Calculated properties

Q: What does PBEsol give for monoclinic ordered LaCN2I0.5Br0.5 in Pm?
A: The volume per atom is 17.2 Å³/atom.

Q: What does HSE06 give for orthorhombic ordered Hf0.5Ti0.5Ge2 in Amm2?
A: The volume per atom is 16.9 Å³/atom.

Q: What does PET-OMAD-S (machine-learned potential) give for Ba2SrAs2 in P-3m1 (+0.75% biaxial strain in the (0001) plane)?
A: The volume per atom is 35.5 Å³/atom.

Q: What does r2SCAN give for cubic ordered Cd0.75Hg0.25Te in P-43m?
A: The volume per atom is 35.3 Å³/atom.

Task: estimate the SCAN+rVV10 result for LaAg2Al2 in I4/mmm (+1.5% biaxial strain in the (110) plane).
Answer: volume per atom 21.2 Å³/atom

Q: What does HSEsol give for orthorhombic CoPt in Pmma (remark: not the ground state)?
A: The volume per atom is 13.7 Å³/atom.
As measured, CoPt (P4/mmm) has a volume of 13.34 Å³/atom (diffraction).

Q: What does r2SCAN give for monoclinic VCu in P21/m?
A: The volume per atom is 12.3 Å³/atom.

Task: estimate the PBEsol result for tetragonal Ti2ZrZn in P4mm.
Answer: volume per atom 17.3 Å³/atom

Task: estimate the r2SCAN result for tetragonal KAgAlGaS4 in I-4.
Answer: volume per atom 23.6 Å³/atom

Task: estimate the r2SCAN result for rock-salt ZnO in Fm-3m (-1% uniaxial strain along [001]).
Answer: volume per atom 9.7 Å³/atom
As measured, unstrained ZnO (P63mc) has a volume of 11.90 Å³/atom (293 K, diffraction).

Q: What does r2SCAN give for monoclinic MgHfSiO5 in Cc (at a pressure of 12 GPa)?
A: The volume per atom is 11.1 Å³/atom.

Q: What does PBEsol give for tetragonal LuInOSe2 in P4/nmm?
A: The volume per atom is 20.2 Å³/atom.

Task: estimate the TPSS result for beta-Sn in I41/amd.
Answer: volume per atom 27.6 Å³/atom
Experiment gives it a volume of 27.06 Å³/atom (298 K, diffraction).

Task: estimate the r²SCANh result for monoclinic Fr2Ga2Sb2O in C2/m.
Answer: volume per atom 31.9 Å³/atom

Task: estimate the r2SCAN result for GeC2N4 in Pn-3m.
Answer: volume per atom 23.0 Å³/atom

Task: estimate the LDA result for orthorhombic TaMoCN in Pmm2.
Answer: volume per atom 10.2 Å³/atom

Task: estimate the r2SCAN result for orthorhombic ordered LaCo4Al0.5Ga0.5 in Immm.
Answer: volume per atom 15.5 Å³/atom

Q: What does PBEsol give for orthorhombic LiPr2Se3H in Immm?
A: The volume per atom is 20.0 Å³/atom.

Q: What does MACE-MPA-0 (machine-learned potential) give for tetragonal NiPdAu2Sn8 in I4/mmm?
A: The volume per atom is 24.4 Å³/atom.

Task: estimate the PBEsol result for arsenopyrite-type RuSbTe in P21/c.
Answer: volume per atom 21.8 Å³/atom

Task: estimate the r²SCAN+D4 result for 15R-ZnS in R3m (+4.5% biaxial strain in the (0001) plane).
Answer: volume per atom 20.6 Å³/atom
When unstrained ZnS (15-layer polytype, R3m) is measured, the volume is 19.85 Å³/atom (diffraction).

Q: What does HSE06 give for diamond-cubic germanium?
A: The volume per atom is 23.0 Å³/atom.
In experiments on it, the volume is 22.64 Å³/atom (298 K, diffraction).

Q: What does r2SCAN give for orthorhombic SiO2 (silicon(IV) oxide) in Ibam (ε_[100] = -3.6%, uniaxial)?
A: The volume per atom is 12.5 Å³/atom.
Experiment gives unstrained SiO2 (P3221) a volume of 12.58 Å³/atom (298 K, diffraction).

Q: What does r²SCAN+rVV10 give for Heusler ScCo2Sn (under biaxial strain of +3% in the (001) plane)?
A: The volume per atom is 15.2 Å³/atom.
As measured, unstrained ScCo2Sn (Fm-3m) has a volume of 14.81 Å³/atom (diffraction).